DFT results

- Y2BiSbS6 (space group Pm): PBEsol (remark: doubtful) static k value 28.7
- ordered MgSnP1.5As0.5 (space group C2): SOGGA (remark: doubtful) static k value 12.5
- Li2PbSSe2 (space group Cmc2_1): PBEsol (remark: doubtful) static k value 10.9
- Ga2Al2PAs3 (space group Fmm2), -0.75% biaxial strain in the (001) plane: r2SCAN static k value 11.3
- ordered In0.75Al0.25P (space group I-42m), -2.4% biaxial strain in the (100) plane: PBEsol (remark: doubtful) static k value 12.8
- Rb2CaZnF6 (space group Fm-3m): r2SCAN+D4 static k value 7.7
- pyrite-type GeN2: PBEsol static k value 15.8
- BaSr2CaSe4 (space group Cmmm), -0.75% biaxial strain in the (010) plane: r2SCAN static k value 11.0
- KAg2BiCl6 (space group R-3): PBEsol static k value 10.1
- Na3Li3TePo2 (space group Imm2), +1.5% uniaxial strain along [001]: r2SCAN static k value 8.8
- K2ScInO4 (space group P2/m), on the lattice of K2TlInO4: r2SCAN static k value 19.9
- ordered AlP0.4Sb0.2As0.4 (space group C2): PBEsol static k value 11.8
- K3RbBeSb2 (space group R3m): PBEsol (remark: doubtful) static k value 8.4
- CaTlO6I (space group P312): PBEsol static k value 12.3
- barium hexafluoroplumbate(IV) (BaPbF6) (space group R-3), +6.75% shear strain between [1-100] and [0001]: PBEsol static k value 11.9
- Mg3ZnSe4 (space group P-43m): PBEsol static k value 8.0
- BaHSI (space group P6_3mc): PBEsol static k value 6.9
- ordered NaMgSb0.5As0.5 (space group P4mm), 1 + 1 superlattice: PBEsol (remark: doubtful) static k value 19.7
- MgCdAl4O8 (space group F-43m): PBEsol static k value 8.9
- Na2LaScSeS3 (space group Pm), on the lattice of Na2YScSeS3: PBEsol static k value 16.1
- ordered ZnS0.8Se0.2 (space group R3m): PBEsol static k value 9.3
- 2H delafossite silver aluminum oxide, +3% uniaxial strain along [0001]: PBEsol+D3(BJ) static k value 11.2
- argutite (germanium oxide), -1% uniaxial strain along [110]: r2SCAN static k value 12.6; vs expt.: unstrained GeO2 (P42/mnm): static permittivity = 14.5 (single crystal, in the basal plane, infrared reflectance)
- Na2LiTlI4 (space group Cmmm), -0.5% biaxial strain in the (010) plane: r2SCAN static k value 13.5